Calculated properties

Task: estimate the DFT-HSE06 result for Mg<sub>3</sub>InN<sub>3</sub> (R3m, No. 160).
Answer: calculated direct gap E<sub>g</sub>^dir 1.81 eV

Task: estimate the DFT-r2SCAN result for Si<sub>5</sub>P<sub>6</sub>H<sub>14</sub> (I2<sub>1</sub>3, No. 199).
Answer: calculated direct gap E<sub>g</sub>^dir 4.04 eV

Q: What does r2SCAN+rVV10 give for Mg<sub>2</sub>O(CN<sub>2</sub>) (C2/m, No. 12)?
A: The calculated direct gap E<sub>g</sub>^dir is 4.48 eV.

Q: What does DFT-r2SCAN give for Ta2TcO7 (I-4m2)?
A: The calculated direct gap E<sub>g</sub>^dir is 1.31 eV and the calculated electronic band gap E<sub>g</sub> with SOC included is 1.09 eV.

Q: What does DFT-HSE06 give for MgSc<sub>2</sub>S<sub>4</sub> (Cm, No. 8)?
A: The calculated direct gap E<sub>g</sub>^dir is 1.95 eV.
Measurements on MgSc2S4 (Fd-3m) find a band gap of 3.0 eV (powder, 300 K, optical).

Task: estimate the DFT-HSE06 result for Zn<sub>2</sub>ScGaS<sub>5</sub> (R3m, No. 160).
Answer: calculated direct gap E<sub>g</sub>^dir 0.61 eV and calculated electronic band gap E<sub>g</sub> with SOC included 0.58 eV

Q: What does DFT-HSE06 give for Ca2ZnIrO6 (P21/c)?
A: The calculated direct gap E<sub>g</sub>^dir is 1.77 eV.

Task: estimate the DFT-r2SCAN result for GeSi<sub>2</sub>O<sub>2</sub> (P4<sub>2</sub>/mcm, No. 132).
Answer: calculated direct gap E<sub>g</sub>^dir 1.75 eV

Q: What does DFT-HSE06 give for Sr5Bi6NiO12Cl6 (Amm2)?
A: The calculated direct gap E<sub>g</sub>^dir is 3.46 eV.

Task: estimate the DFT-HSE06 result for Zr<sub>2</sub>(BO<sub>4</sub>)(PO<sub>4</sub>) (I-4, No. 82).
Answer: calculated direct gap E<sub>g</sub>^dir 5.03 eV

Q: What does DFT-HSE06 give for Cs<sub>2</sub>ZnSiS<sub>4</sub> (C2, No. 5)?
A: The calculated direct gap E<sub>g</sub>^dir is 4.53 eV and the calculated electronic band gap E<sub>g</sub> with SOC included is 4.50 eV.

Task: estimate the DFT-HSE06 result for Li<sub>2</sub>B<sub>3</sub>O<sub>4</sub>N (I-4m2, No. 119).
Answer: calculated direct gap E<sub>g</sub>^dir 6.93 eV

Q: What does DFT-HSE06 give for Ba<sub>2</sub>Sr<sub>2</sub>BiSbTe (P2<sub>1</sub>2<sub>1</sub>2<sub>1</sub>, No. 19)?
A: The calculated direct gap E<sub>g</sub>^dir is 1.74 eV.

Task: estimate the DFT-HSE06 result for Tl<sub>2</sub>WO<sub>6</sub> (P321, No. 150).
Answer: calculated direct gap E<sub>g</sub>^dir 2.50 eV

Q: What does DFT-HSE06 give for InReO<sub>4</sub> (I4<sub>1</sub>md, No. 109)?
A: The calculated direct gap E<sub>g</sub>^dir is 0.60 eV.

Task: estimate the DFT-HSE06 result for Si<sub>2</sub>OI<sub>6</sub> (R-3, No. 148).
Answer: calculated direct gap E<sub>g</sub>^dir 3.90 eV